DFT (r2SCAN) run on TiNb6Pb [Amm2] finished: volume = 18.6 Å³/atom
DFT (r2SCAN) run on V5Ru3 [P4/mmm] finished: density of states within about 0.2 eV of the Fermi level = 1.042 states/eV per atom
hybrid DFT (HSE06) run on Sr2SnTe3 [P-3m1] finished: elastic constant C13 = 27.43 GPa, elastic constant C33 = 58.71 GPa, elastic constant C44 = 32.03 GPa, Poisson's ratio (Hill average) = 0.248, longitudinal speed of sound in a polycrystal = 3.587 km/s, transverse speed of sound in a polycrystal = 2.078 km/s
DFT (PBEsol) run on Hf2ZrVN4 [Pmmm], on the lattice of Hf2ZrTiN4 finished: density of states within about 0.2 eV of the Fermi level = 0.439 states/eV per atom, spin polarisation near the Fermi level = 18.19 %, shear modulus (Hill average) = 154.3 GPa, Young's modulus (Hill average) = 385.0 GPa, largest spin moment on one atom = 1.095 μB, Poisson's ratio (Hill average) = 0.247
DFT (r2SCAN) run on IrCo2 [Fd-3m] finished: calculated band gap = 0.00 eV
r²SCANh run on Li2BaNb2O7 [I4/mmm] finished: calculated smallest direct gap = 3.196 eV
r²SCAN+SOC run on Zr6ZnBi2 [P-62m] finished: energy of formation = -0.40 eV/atom
DFT (PBEsol) run on W2IrPt [Pmmm] finished: energy of formation = -0.27 eV/atom
DD-RSH-CAM run on KBrI6 [R-3m] finished: calculated smallest direct gap = 2.482 eV
DFT (PBEsol) run on NbWTi4Si2C8 [Pm] finished: volume = 12.3 Å³/atom
DFT (PBEsol) run on Y2ScRu9 [R-3m], on the lattice of Y2ScFe9 finished: density of states within about 0.4 eV of the Fermi level = 1.071 states/eV per atom, spin polarisation near the Fermi level = 0.05 %, largest spin moment on one atom = 0.113 μB
MACE-MPA-0 (machine-learned potential) run on CoNi8CuSn2 [P3m1] finished: energy of formation = 0.01 eV/atom
DFT (r2SCAN) run on BaZnGe2O6 [R-3], on the lattice of SrZnGe2O6 finished: bulk modulus = 150 GPa
r²SCAN+rVV10 run on Mg2ScZn [I4/mmm] (remark: doubtful: it includes the strain energy of another functional's geometry) finished: energy of formation = -0.20 eV/atom
rVV10 run on C2N2Te3 [Pnma] finished: lowest optical phonon at the zone centre (negative if imaginary) = 23.94 cm⁻¹
r²SCAN+D3(BJ) run on C6H5N3OS [P2_1], at 6 GPa finished: lowest optical phonon at the zone centre (negative if imaginary) = 60.68 cm⁻¹
HLE17 run on AgZnGaS3 [Cm], -1% biaxial strain in the (001) plane finished: mean electron mass = 0.25 m_e
hybrid DFT (HSE06) run on CdMg7S5Se3 [P3m1] finished: calculated band gap = 3.35 eV
RPA@r²SCAN run on SrCdTi2N4 [P4mm] finished: energy of formation = -1.02 eV/atom
DFT (r2SCAN) run on Mn6NiBi2 [P-62m] (remark: not the ground state; doubtful: it relaxed to a cell whose proportions differ from the given one's by over 8%; without LO-TO splitting) finished: top optical phonon = 242 cm-1
SevenNet-0 (machine-learned potential) run on TlSbF4 [C2] (remark: doubtful: it relaxed to a cell whose proportions differ from the given one's by over 8%; without LO-TO splitting) finished: top optical phonon = 465 cm-1
DFT (PBEsol) run on SnSe, sheet (remark: without LO-TO splitting) finished: top optical phonon = 199 cm-1
DFT (r2SCAN) run on LiCu3ZrTe4 [P-43m], +2.4% shear strain between [001] and [110] finished: onset of strong absorption (10 per μm) = 2.203 eV, reflectance at 589 nm = 34.68 %, refractive index at 589 nm = 3.846, extinction coefficient at 589 nm = 0.258, refractive index at 193 nm = 2.083, extinction coefficient at 193 nm = 1.530
SevenNet-l3i5 (machine-learned potential) run on Mn2CrSi [I4/mmm] (remark: doubtful: it relaxed to a cell whose proportions differ from the given one's by over 8%) finished: elastic constant C44 = 107.6 GPa, Poisson's ratio (Hill average) = 0.368, longitudinal speed of sound in a polycrystal = 7.191 km/s, transverse speed of sound in a polycrystal = 3.288 km/s, elastic Debye temperature = 489.8 K
HSE12s run on BaCa2NP [P4/mmm] finished: volume = 24.4 Å³/atom
MACE-MPA-0 (machine-learned potential) run on Ti3Bi2Sb [Cmcm] finished: energy of formation = -0.25 eV/atom
rVV10 run on C6H5ClN2 [P-1] finished: volume = 11.3 Å³/atom; vs experiment: volume = 12.61 Å³/atom (123 K, diffraction)
DFT (r2SCAN) run on In4Bi [P-3m1], +3.6% shear strain between [0001] and [11-20] (remark: doubtful: two programs disagree under PBEsol) finished: longest distance from Bi to its first shell of neighbours = 3.478 Å
AM05 run on Zr8CuNiGa2 [P422] finished: density of states within about 0.4 eV of the Fermi level = 1.267 states/eV per atom
DFT (PBEsol) run on hexagonal InGaO3 [P63/mmc], +1.12% shear strain between [11-20] and [0001] finished: energy relative to the unstrained cell = 0.421 meV/atom, shear stress = 1.034 GPa
PET-OMat-S (machine-learned potential) run on Eu2YAl6Ge6 [P-31m] finished: shear modulus (Hill average) = 34.08 GPa, Young's modulus (Hill average) = 86.78 GPa, elastic constant C11 = 108.5 GPa, elastic constant C12 = 37.27 GPa, elastic constant C13 = 45.43 GPa, elastic constant C33 = 100.6 GPa
DFT (PBEsol) run on Pb6Mg2TeSSe6 [I4mm] finished: volume = 27.0 Å³/atom